We ran PBE on In4Al2N3P3 (Cm) (+6.75% shear strain between [010] and [100]) and found that its theoretical energy band gap is 0.00 eV.
When rhombohedral HfTa2WC4 (R3m) (-3% biaxial strain parallel to (0001)) is calculated with PBEsol, the average volume per atom is 10.6 Å³/atom.
When orthorhombic AgCuAs2S2 (Pmn2_1) (-2% biaxial strain parallel to (010)) is calculated with SevenNet-0 (machine-learned potential), the average volume per atom is 21.5 Å³/atom.
We ran PBEsol on NaCuTa2O6 (R3) (at 2 GPa) (remark: doubtful) and found that its direction-averaged hole mass mh (harmonic mean) is 3.686 mₑ.
When half-Heusler LiCdP is calculated with revPBE, the direction-averaged hole mass mh (harmonic mean) is 0.149 mₑ.
When monoclinic TaVRe2 (P2/m) (in the unit cell of TaNbRe2) is calculated with r2SCAN, the N(E) within ~0.2 eV of EF is 0.542 states/eV per atom and the avg. Fermi velocity vF is 5.381 10⁵ m/s.
When SnHgSeTe (R3m) is calculated with rev-vdW-DF2, the E_f is -0.22 eV atom⁻¹.
In experiments on Cu (Fm-3m), the C44 is 75.4 GPa (at room temperature, by averaging published measurements, on single crystals), the Poisson's ratio is 0.343 (rolled), the longitudinal speed of sound is 4760 m/s (fcc), the transverse speed of sound is 2.325 km/s (polycrystal, 295 K) and the Debye temperature is 343 K (calorimetric, low temperature). We ran RPBE on Cu and found that its C44 is 71.87 GPa, its Hill-averaged Poisson ratio is 0.333, its polycrystalline longitudinal elastic wave velocity vl is 4.671 km s⁻¹, its polycrystalline transverse sound velocity is 2.340 km s⁻¹ and its Debye temperature derived from elastic moduli is 337.2 K.
When rhombohedral ordered Sc0.5Ga0.5N (R-3m) is calculated with r2SCAN, the E_f is -1.18 eV atom⁻¹.
Experiment gives unstrained SiC (cubic, F-43m) a smallest direct gap of 6.0 eV (300 K). When 6H-SiC (P6_3mc) (+4.5% (0001) biaxial strain, out-of-plane dimension fixed) is calculated with WC, the theoretical minimum vertical band gap is 2.913 eV.
We ran PBEsol on PbSn (F222) and found that its distance from lead to the furthest atom in its first coordination sphere is 3.213 angstrom.
We ran PBEsol on trigonal MgHgZnS3 (P3m1) (-1.6% biaxial strain parallel to (0001)) (remark: doubtful) and found that its low-frequency dielectric constant is 11.0.
When trigonal LiBaGaF6 (P-31c) is calculated with PBE, the conduction-band effective mass is 0.60 mₑ.
When tetragonal TiTaO4 (P-4m2) (P = 4.5 GPa) is calculated with SevenNet-0 (machine-learned potential), the average volume per atom is 10.1 Å³/atom.
We ran MACE-MPA-0 (machine-learned potential) on tetragonal MnPtNi6 (P4/mmm) (remark: without LO-TO splitting) and found that its top zone-centre optical mode is 240 cm⁻¹.
We ran HSE06@PBE on LiBiF6 (R-3) and found that its theoretical minimum vertical band gap is 5.084 eV.